Simulation summary

When monoclinic gallium(III) oxide is calculated with r²SCAN, the lattice parameter along the a axis is 12.28 angstrom, the lattice constant b is 3.048 angstrom, the c-axis lattice parameter is 5.828 angstrom, the theoretical density is 5.877 g/cm³, the average nearest-neighbor distance is 1.868 angstrom and the conventional-cell β is 103.8 degrees. In the lab, it shows a = 4.982, c = 13.433 Å (298 K, on the paper's own axes) and a density of 5.88 g/cm³ (β, X-ray density).

When D022 TiAl3 in I4/mmm is calculated with PBEsol, the lattice parameter along the a axis is 3.815 angstrom, the c-axis lattice parameter is 8.556 angstrom, the theoretical density is 3.436 g/cm³ and the average nearest-neighbor distance is 2.698 angstrom. In the lab, it shows a = 3.83, c = 8.57 Å (D022) and a density of 3.36 g/cm³.

We ran PBEsol on monoclinic BaMg$_2$Sb$_2$ in C2/m, no. 12 and found that its lattice parameter along the a axis is 8.241 angstrom, its lattice constant b is 4.765 angstrom, its c-axis lattice parameter is 8.058 angstrom, its theoretical density is 4.507 g/cm³, its average nearest-neighbor distance is 3.007 angstrom and its mean separation ⟨d⟩ between barium and its 6 closest neighbors is 3.479 angstrom. In the lab, BaMg2Sb2 (Al2CaSi2 type, P-3m1) shows a density of 4.47 g/cm³ (X-ray density).

When cubic KTO in Pm$\bar{3}$m, no. 221 (under 2 GPa) is calculated with PBEsol, the lattice parameter along the a axis is 3.977 angstrom, the theoretical density is 7.074 g/cm³, the average nearest-neighbor distance is 2.153 angstrom, the minimum distance from O to its nearest neighbors is 1.989 angstrom, the d$_{max}$ from O to its first coordination shell is 1.989 angstrom and the dilatation ΔV/V is -0.952 %. In experiments on KTaO3 (cubic perovskite, Pm-3m) at ambient pressure, a = 3.988 Å and the density is 7.022 g/cm³ (calculated from crystal structure).